Computed values

InKO8W2 (space group P-3m1) by r2SCAN, of the electrons alone, at long wavelengths -> double refraction 0.035, index of refraction (n) 1.679
InNaSb4 (space group Pnma), temperature: 600, bands: hse06, carriers: electrons, doping: 19 by perturbation theory (r2SCAN) -> electronic dielectric constant supplied to AMSET 13.0
Ca2Mn3O8 (space group R-3m) by HSE -> formation enthalpy -2.2 eV atom⁻¹
AsCoS (space group Pmn2_1) by r2SCAN+rVV10 -> calculated density 6.31 g/cm³, E_compound − E_competing phases -80 meV per atom, cohesive energy E_c 4.23 eV atom⁻¹ [lab value: AsCoS (cobaltite, Pca21): density = 6.3 g/cm³]
S3Ta (space group P-1) by vdW-DF3-opt2 -> net spin moment 0.0 μB/atom
BN (space group P-6m2) by HSE -> calculated energy gap 5.7 eV [lab value: optical gap = 6.04 eV (deep-UV cryogenic micro-photoluminescence of the exciton)]
AgAuGeSe3 (space group Cc) by r²SCAN -> G 13 GPa, Young's modulus 32 GPa
Si2Te (space group Cmcm) by r2SCAN+D4 -> volume 26 Å3/atom
B4FeW4 (space group C2/m) by r²SCAN (remark: the magnetic order is undecided) -> net spin moment 0.2 μB/atom
NNbZr (space group P4/mmm) by r²SCAN -> net spin moment 0.0 μB/atom
Co2P4Si (space group Fd-3m) by r²SCAN -> volume 15 Å3/atom
C4Cr3Re2 (space group R3m) by GGA-PBEsol -> volume 9 Å3/atom
Zn3Be2S5 (space group Cm) by r²SCAN -> calculated density 3.58 g/cm³, E_compound − E_competing phases 26 meV per atom, cohesive energy E_c 3.73 eV atom⁻¹
BaMg4Ag (space group Pmma) by r²SCAN -> r2SCAN electron-phonon resistivity at room temperature in the lowest-resistivity direction, including any SOC correction 20.66 μΩ-cm
CrFKO4Zn (space group Pna2_1) by HSE -> calculated energy gap 3.8 eV
BaGeO3(11-20) surface (space group P6_3cm) by r²SCAN -> surface energy per unit area 0.6 J m⁻²
Al8GeSc3 (space group Cmmm), no spin by r²SCAN -> calculated density 3.43 g/cm³, cohesive energy E_c 4.17 eV atom⁻¹, DOS at the Fermi level 0.349 per eV per atom
AsBr2Y2 (space group R-3m) by vdW-DF3-opt2 -> calculated density 4.97 g/cm³, E_compound − E_competing phases 101 meV per atom, DOS at the Fermi level 0.49 per eV per atom
La3Sn (space group Pm-3m) by r2SCAN+rVV10 -> volume 31 Å3/atom [lab value: volume = 33.65 Å³/atom (diffraction)]
BaGeKNbO6 (space group F-43m) by r²SCAN -> incompressibility 187 GPa
As4Cs2Fe3Mn (space group C222) by r²SCAN -> volume 25 Å3/atom
AlO4Ta (space group Pbcn), temperature: 300 by Boltzmann equation in r2SCAN -> orientationally averaged κ_lat at room temperature from r2SCAN 11.2 W/m·K, smallest principal value of the lattice thermal conductivity tensor at room temperature from the Boltzmann transport equation with r²SCAN 6.91 W/m·K, max-to-min anisotropy ratio of the phonon thermal conductivity at room temperature from r²SCAN BTE calculations 2.03, mean ratio of phonon line width to phonon frequency at room temperature (DFT-BTE, r2SCAN) 1.23 %, r2SCAN BTE coherent share of κ_lat at room temperature 5.55 % [lab value: AlO4Ta (C2/m): thermal conductivity = 3.9 W/(m K) (polycrystal, 94.5% dense, 298 K, laser flash with DSC heat capacity)]
BrH4P(111) surface (space group P4/nmm) by r2SCAN+rVV10 -> surface energy per unit area 0.3 J m⁻²
Cd2PI (space group Pna21) by HISS -> calculated HISS band gap 2.45 eV, offset of the lowest direct gap above the band gap calculated with HISS 0.00 eV